Calculated properties

When ZrHfSe<sub>4</sub> in I-4m2, No. 119 (+0.75% biaxial strain in the (001) plane) is calculated with PET-OMat-S (machine-learned potential), the V/N is 27.3 A^3/atom.
When BaYAgCuO5 in P4mm (-1% biaxial strain in the (001) plane) is calculated with PBE, the V/N is 13.9 A^3/atom.
When SnCd<sub>3</sub>Pt<sub>3</sub>Sb in Pm, No. 6 is calculated with PET-OMat-S (machine-learned potential), the V/N is 21.2 A^3/atom.
When Al<sub>2</sub>SbAs in R3m, No. 160 is calculated with PET-OMat-S (machine-learned potential), the V/N is 26.8 A^3/atom.
When CrMnP2 in P-3m1 is calculated with PET-OMat-S (machine-learned potential), the V/N is 12.5 A^3/atom.
We ran PBE on AlGaP<sub>2</sub> in Cm, No. 8 and found that its V/N is 20.9 A^3/atom.
Measurements on TaTe2 (C2/m) find a volume of 26.32 Å³/atom (diffraction). We ran PBE+D3(BJ) on TaTe<sub>2</sub> (tantalum(IV) telluride) in Pnma, No. 62 and found that its V/N is 25.5 A^3/atom.
When LiHg (Pm-3m) is measured, the volume is 17.76 Å³/atom (diffraction). When CsCl-type LiHg in Pm-3m is calculated with MACE-MPA-0 (machine-learned potential), the V/N is 18.5 A^3/atom.
In experiments on AlPO4 (P3221), the volume is 12.89 Å³/atom (diffraction). We ran MACE-MPA-0+D3(BJ) (machine-learned potential) on berlinite AlPO4 in P3221 and found that its V/N is 12.9 A^3/atom.
We ran LDA on SnPb<sub>3</sub>S<sub>4</sub> in P4/mmm, No. 123 (+0.8% biaxial strain in the (110) plane) and found that its V/N is 24.4 A^3/atom.
When ZrTiSe<sub>3</sub>Te in P2<sub>1</sub>/m, No. 11 is calculated with PBE+D3(BJ), the V/N is 23.6 A^3/atom.
We ran PBE+D3(BJ) on SnCdCa<sub>2</sub>Cl<sub>8</sub> in P4mm, No. 99 and found that its V/N is 27.2 A^3/atom.
We ran r²SCAN+D3(BJ) on InSbSe2Te in R3m and found that its V/N is 27.9 A^3/atom.
We ran PBE+D4 on CsSrF3 in Pm-3m and found that its V/N is 22.6 A^3/atom.
We ran CHGNet 0.3.0 (machine-learned potential) on PdC in Fm-3m and found that its V/N is 10.9 A^3/atom.
When WS3 in P-421m (at 2 GPa) is calculated with PBE+D3(BJ), the V/N is 26.2 A^3/atom.
When Co<sub>3</sub>V<sub>4</sub>KO<sub>12</sub> in R-3, No. 148 is calculated with PBE+U, the V/N is 10.4 A^3/atom.
We ran PET-MAD-S 1.6+D3(BJ) (machine-learned potential) on Rb4TiPtH12 in P-3m1 and found that its V/N is 15.3 A^3/atom.
We ran LAK on SnZn<sub>4</sub>SiO<sub>8</sub> in F-43m, No. 216 and found that its V/N is 10.9 A^3/atom.
Measurements on ZrN (Fm-3m) find a volume of 11.99 Å³/atom (diffraction). When rock-salt ZrN in Fm-3m is calculated with AM05, the V/N is 11.8 A^3/atom.
Experimentally, unstrained AlSb (F-43m) has a volume of 28.86 Å³/atom (diffraction). When wurtzite aluminium antimonide (+2.25% biaxial strain in the (0001) plane) is calculated with optB88-vdW, the V/N is 31.3 A^3/atom.
Experimentally, unstrained ZnSiO3 (C2/c) has a volume of 11.05 Å³/atom (diffraction). We ran rigid-ion Morse (force field) on ZnSiO<sub>3</sub> (zinc metasilicate) in Cm, No. 8 (-2% biaxial strain in the (001) plane) and found that its V/N is 9.7 A^3/atom.
When Cu<sub>2</sub>AgNi in I-4m2, No. 119 is calculated with EAM (force field), the V/N is 13.3 A^3/atom.
We ran PBE on SnRuSr<sub>2</sub>O<sub>6</sub> in I4/m, No. 87 (-0.5% biaxial strain in the (100) plane) (remark: not the ground state) and found that its V/N is 13.1 A^3/atom.
We ran SevenNet-l3i5 (machine-learned potential) on HfLi<sub>8</sub>O<sub>6</sub> in R-3, No. 148 and found that its V/N is 9.1 A^3/atom.
We ran PBEsol on half-Heusler yttrium palladium bismuthide in F-43m, No. 216 and found that its V/N is 24.2 A^3/atom.
When MoWN<sub>2</sub> in P3m1, No. 156 (-4.5% biaxial strain in the (0001) plane) is calculated with PET-MAD-S 1.6 (machine-learned potential), the V/N is 11.3 A^3/atom.
As measured, unstrained Ga (Cmce) has a volume of 19.59 Å³/atom (diffraction). We ran PBEsol on alpha-elemental gallium (+1% biaxial strain in the (100) plane) (remark: doubtful: the k-mesh, or the interpolation on it, may be too coarse) and found that its V/N is 19.5 A^3/atom.
When IrRe<sub>3</sub> in I4/mmm, No. 139 (+2% biaxial strain in the (001) plane) is calculated with PBEsol, the V/N is 14.7 A^3/atom.
We ran PET-OMat-S (machine-learned potential) on Fe<sub>2</sub>MgB<sub>2</sub> in I4/mmm, No. 139 (remark: not the ground state) and found that its V/N is 10.0 A^3/atom.
As measured, BaSnO3 (Pm-3m) has a volume of 13.87 Å³/atom (diffraction). When cubic barium tin oxide is calculated with PBE, the V/N is 14.6 A^3/atom.
We ran PBE+D3(BJ) on B4N3As in Imm2 and found that its V/N is 10.9 A^3/atom.